1. Cs<sub>2</sub>La<sub>2</sub>SSe<sub>3</sub> (P3m1, trigonal): WC volume per atom 34.0 Å^3/atom
2. NdGeBi (Cmcm, orthorhombic): SevenNet-l3i5 (machine-learned potential) volume per atom 28.0 Å^3/atom
3. V3Rh (Pm-3n): WC volume per atom 13.3 Å^3/atom [measured: volume = 13.54 Å³/atom (diffraction)]
4. Li<sub>2</sub>Be<sub>2</sub>PSb (P4mm, tetragonal): AK13 harmonic average of the effective mass of holes over crystal directions 0.338 mₑ
5. rock-salt barium telluride: PBEsol highest phonon frequency at q = 0 for the cell used in the calculation 102.5 1/cm
6. KBe<sub>4</sub>Sb<sub>3</sub> (P4/mmm, tetragonal): MACE-MPA-0 (machine-learned potential) volume per atom 21.9 Å^3/atom
7. Mg<sub>4</sub>AsSe<sub>2</sub>Cl (I4/mmm, tetragonal): MVS electron effective mass 0.35 mₑ
8. MoN (P63/mmc): LDA average DOS within approximately ±0.2 eV of the Fermi level 0.367 states/eV per atom
9. 2H-gallium arsenide, (11-20) biaxial strain, ε = +3%: TPSSh calculated smallest valence-to-conduction band gap at the same k-point 0.555 eV, energy difference ΔE with respect to the unstrained lattice 18.11 meV per atom, mean in-plane normal stress in the tension-positive convention 4.200 GPa [measured: unstrained GaAs (F-43m): band gap = 1.43 eV (bulk)]
10. Cs<sub>5</sub>HBr<sub>4</sub> (C2/m, monoclinic): r²SCAN average electronic part of the relative permittivity 2.508, directionally averaged long-wavelength refractive index 1.584
11. LiNbOsPb (F-43m), on the lattice of LiNbOsSn: LDA lowest optical phonon frequency at Γ (imaginary shown as negative) 163.3 1/cm, average electronic part of the relative permittivity 27.30, directionally averaged long-wavelength refractive index 5.225, optical anisotropy Δn (n<sub>e</sub> − n<sub>o</sub>) 0.000
12. Ag<sub>2</sub>CdGeS<sub>4</sub> (I-4, tetragonal), (001) biaxial strain, ε = +2.25%: PBEsol volume per atom 22.5 Å^3/atom
13. Mg4TaNbN6 (C2): r²SCAN E<sub>form</sub> -1.28 eV atom⁻¹
14. Na<sub>2</sub>TaBiO<sub>6</sub> (R3, rhombohedral), (10-10) biaxial strain, ε = +0.8%: r²SCAN energy difference ΔE with respect to the unstrained lattice 1.283 meV per atom, mean in-plane normal stress in the tension-positive convention 2.061 GPa
15. Cs<sub>4</sub>Cu<sub>2</sub>AuAg (Pmm2, orthorhombic): PBEsol highest phonon frequency at q = 0 for the cell used in the calculation 230.5 1/cm
16. PtMoTe<sub>4</sub> (P-6m2, hexagonal): r²SCAN (remark: doubtful: it includes the strain energy of another functional's geometry) E<sub>form</sub> -0.17 eV atom⁻¹